Computed values

[r²SCAN] In3PAsSb [No. 44]: shear modulus (VRH average) = 27.16 GPa, E_VRH = 69.75 GPa, Hill-averaged Poisson ratio = 0.284, empirically estimated Vickers hardness = 4.101 GPa, vL (polycrystal) = 4.106 km/s, transverse sound velocity vt of the polycrystalline aggregate = 2.255 km/s
[MACE-MPA-0 (machine-learned potential)] CaHfB4C4 [No. 83]: shear modulus (VRH average) = 97.21 GPa, E_VRH = 252.9 GPa, elastic constant C11 = 566.7 GPa, elastic constant C12 = 322.7 GPa, elastic constant C13 = 37.24 GPa, elastic constant C33 = 258.4 GPa
[PET-MAD-S 1.6 (machine-learned potential)] NaLiV2O4 [P-3m1]: shear modulus (VRH average) = 116.8 GPa, E_VRH = 284.4 GPa, elastic constant C11 = 402.7 GPa, elastic constant C12 = 128.4 GPa, elastic constant C13 = 44.67 GPa, elastic constant C33 = 301.8 GPa
[PBE] Sc2O3 [No. 167]: shear modulus (VRH average) = 81.81 GPa, E_VRH = 212.2 GPa, elastic constant C11 = 307.8 GPa, elastic constant C12 = 146.5 GPa, elastic constant C13 = 107.6 GPa; vs observed: Sc2O3 (Ia-3): shear modulus 90.52 GPa (sonic resonance), Young's modulus 228 GPa (polycrystal, 99.8% dense, ultrasonic pulse-echo)
[PET-OMAD-S (machine-learned potential)] stishovite (SiO2) [P42/mnm]: shear modulus (VRH average) = 203.4 GPa, E_VRH = 491.7 GPa; vs observed: shear modulus 220.3 GPa (single crystal, Hill average of measured single-crystal constants), Young's modulus 536.2 GPa (stishovite)
[MACE-MPA-0 (machine-learned potential)] face-centered cubic Pt: shear modulus (VRH average) = 49.09 GPa, E_VRH = 138.2 GPa, elastic constant C11 = 292.8 GPa, elastic constant C12 = 228.8 GPa, elastic constant C44 = 65.46 GPa, Hill-averaged Poisson ratio = 0.408; vs observed: shear modulus 61 GPa (polycrystal, 291 K, pure, cast), Young's modulus 170 GPa (fcc, 293 K), C11 346.7 GPa (fcc, 298 K), C12 251 GPa (cubic, single crystal, 298 K), C44 76.5 GPa (single crystal, 300 K), Poisson's ratio 0.38 (293 K)
[MACE-MPA-0+D3(BJ) (machine-learned potential)] Lu2InGaO6 [No. 164]: shear modulus (VRH average) = 23.69 GPa, E_VRH = 67.54 GPa, elastic constant C11 = 228.0 GPa, elastic constant C12 = 221.4 GPa, elastic constant C13 = 77.63 GPa, elastic constant C33 = 203.4 GPa
[MACE-MPA-0 (machine-learned potential)] ordered AlAs0.5Sb0.5 [No. 115]: shear modulus (VRH average) = 28.29 GPa, E_VRH = 73.39 GPa, elastic constant C11 = 102.1 GPa, elastic constant C12 = 27.51 GPa, elastic constant C13 = 48.86 GPa, elastic constant C33 = 88.14 GPa
[LDA] GeBiSb3Te7 [No. 156]: shear modulus (VRH average) = 29.20 GPa, E_VRH = 71.67 GPa, elastic constant C11 = 90.69 GPa, elastic constant C12 = 19.98 GPa, elastic constant C13 = 30.00 GPa, elastic constant C33 = 57.85 GPa
[PET-MAD-S 1.6 (machine-learned potential)] ordered Ta0.5Nb0.5N [No. 123]: shear modulus (VRH average) = 74.41 GPa, E_VRH = 204.4 GPa, elastic constant C11 = 373.0 GPa, elastic constant C12 = 320.9 GPa, elastic constant C13 = 110.6 GPa, elastic constant C33 = 588.7 GPa
[MACE-MPA-0 (machine-learned potential)] Mo3Fe3In2 [No. 166]: shear modulus (VRH average) = 24.18 GPa, E_VRH = 68.85 GPa, elastic constant C11 = 211.4 GPa, elastic constant C12 = 128.6 GPa, elastic constant C13 = 116.7 GPa, elastic constant C33 = 211.4 GPa
[PBE] InSc3N4 [P4/mmm]: shear modulus (VRH average) = 129.3 GPa, E_VRH = 315.3 GPa, elastic constant C11 = 384.1 GPa, elastic constant C12 = 72.48 GPa, elastic constant C13 = 114.0 GPa